GGA-PBE run on CoAuFeGe2 in Pmma finished: magnetic moment = 0.0 μB/atom
GGA-PBE run on ScMn6Ge6 in P6/mmm, hexagonal, uniaxial [1-100] strain of +1% finished: density of states within about 0.4 eV of the Fermi level = 0.531 states/eV per atom, spin polarisation near the Fermi level = 5.47 %, largest spin moment on one atom = 2.060 μB, energy relative to the unstrained cell = 1.077 meV/atom, uniaxial stress, positive in tension = 2.410 GPa [observed: ScMn6Ge6 (P6/mmm): ordered moment = 2.12 μB (for Mn, at 1.5 K, by neutron diffraction, on a powder)]
GGA-PBE run on ordered CdS0.5Se0.5 in P3m1, trigonal, ε_biax = +1.6% in the (10-10) plane finished: hole mass (harmonic mean over directions) = 0.277 m_e, energy relative to the unstrained cell = 2.723 meV/atom, mean in-plane stress, positive in tension = 1.117 GPa
PET-OMat-S (machine-learned potential) run on CrTiCN in R3m, rhombohedral (remark: not the ground state) finished: bulk modulus = 215 GPa